Calculated properties

FeNbTe4 (Pm), -1.5% biaxial strain in the (001) plane by rev-vdW-DF2 => cell volume per atom 24 Å^3/atom
orthorhombic CdCoF4 (Cmmm, No. 65) by GGA-PBEsol (remark: without LO-TO splitting) => highest-frequency Γ mode without LO–TO splitting 479 cm^-1
monoclinic GeSi3O8 (C2, No. 5), uniaxial [010] strain of -1.6% by GGA-PBE => calculated Eg^dir 4.921 eV
wurtzite GaN (P63mc), -2% uniaxial strain along [0001] by GFN1-xTB (tight binding) => cell volume per atom 13 Å^3/atom [lab value: unstrained GaN (P63mc): volume = 11.52 Å³/atom (diffraction)]
hexagonal Rh6B2Sn5 (P-62m, No. 189), +1.6% strain along [11-20], no Poisson relaxation by GGA-PBE => electronic density of states near the Fermi level (within about 0.4 eV) 0.312 states/eV per atom
rock-salt TiN (Fm-3m) by r²SCAN => bulk modulus B0 295 GPa [lab value: bulk modulus = 292 GPa]
Tl2ClBr (Fd-3m) by GGA-PBEsol => electron effective mass m* 0.30 m_0
Ni3Cu3Sn2 (Pmm2), +3.6% uniaxial strain along [001] by RPBE => electronic density of states near the Fermi level (within about 0.2 eV) 0.587 states/eV per atom
monoclinic VNiI2F (C2/m, No. 12) by GGA-PBEsol => electronic density of states near the Fermi level (within about 0.4 eV) 0.746 states/eV per atom, maximum local spin moment 1.809 μB
rhombohedral NaVSe2 (R-3m, No. 166) by optB86b-vdW (remark: doubtful: it includes the strain energy of another functional's geometry) => heat of formation -0.9 eV per atom
LaTaO4 (P-4m2), on the lattice of LuTaO4 by GGA-PBEsol => calculated electronic band gap 1.4 eV
C15 Laves phase BaPd2 (Fd-3m), +0.8% biaxial strain in the (001) plane by GGA-PBEsol (remark: doubtful) => electronic density of states near the Fermi level (within about 0.2 eV) 0.231 states/eV per atom
AlN (F-43m), -0.75% uniaxial strain along [111] by r²SCAN => energy difference ΔE with respect to the unstrained lattice 0.869 meV per atom, uniaxial normal stress (compression negative) -3.420 GPa
NdVO3 (Pm-3m) by r²SCAN+rVV10 => magnetization M 1.0 μ_B/atom
cubic Cd4SeS3 (P-43m, No. 215) by SCAN => directional harmonic mean hole mass ⟨1/mh*⟩⁻¹ 0.302 m_0
rhombohedral TaNbSi2 (R-3m, No. 166), pressurized to 8 GPa by r²SCAN => unit-cell parameter a 3.578 Å, unit cell dimension c 17.49 Å, ρ 8.478 g/cm3, average nearest-neighbor distance 2.527 Å, shortest Si nearest-neighbour distance 2.527 Å, first-shell Si bond distance (max.) 2.530 Å